Calculated properties

Crystal, Symmetry, System, Method, Remark, Result, expt.
scheelite-type BaWO4, -, -, r2SCAN, -, hole polaron level above the VBM 2.29 eV; EST(h⁺) 0.60 eV; energy level above the VBM of a hole self-trapped on O 2.29 eV, -
PtAlGe, F-43m, -, r2SCAN, -, formation enthalpy -0.69 eV/atom, -
SrZn2P2, P-3m1, -, HSE06, -, computed direct band gap 1.79 eV, "smallest direct gap = 1.89 eV (powder, diffuse reflectance)"
Ca3Pt3Ga, Cmcm, F at an interstitial site (F_i), r2SCAN, -, Eb of one added F atom 5.16 eV; lattice volume expansion due to a single fluorine interstitial 7.4 Å³; total magnetic moment of the cell with one extra F atom relative to the pristine cell 0.00 μ_B, -
TaIrSi, Pnma, -, r2SCAN, -, r²SCAN adsorption energy of F -1.982 eV, -
MgBeSe2, I-42d, -, DD-r²SCANH with spin-orbit coupling, -, Eg^dir − Eg (DD-r2SCANH) 0.00 eV, -
Hf4GaSi, P4/mcc, -, r2SCAN, -, atomic volume 19.1 A^3/atom, -
AgCuZnSiTe4, I-4, "neutral Cu vacancy, Cu-rich", r2SCAN, -, E_f 0.17 eV, -
Pt3In7, Im-3m, -, r2SCAN, -, net magnetization 0.00 μB/atom, -
MgGa2As2, R-3m, (10-17) surface, r2SCAN, -, surface energy per unit area 0.63 J m⁻², -
TbNi3As2, C2/m, -, r2SCAN, 4f moments left out, net magnetization 0.00 μB/atom, -
CuCdAlTe3, Cc, -, r2SCAN, -, ρ 5.45 g/cm^3; formation energy ΔEcp relative to the most competing phases 17 meV atom⁻¹; cohesive energy 3.02 eV/atom, -
CdRe2O8, P-3m1, -, r2SCAN, -, net magnetization 0.00 μB/atom, -
(110)-oriented Ga2SiTe surface, I-42d, -, r²SCAN+rVV10, -, ionization potential 4.97 eV, -
CuAlP2S6, R3, -, HSE06, -, computed bandgap energy 3.19 eV, -
WRh7, Fm-3m, -, r2SCAN, -, G 169 GPa; Young modulus 426 GPa, -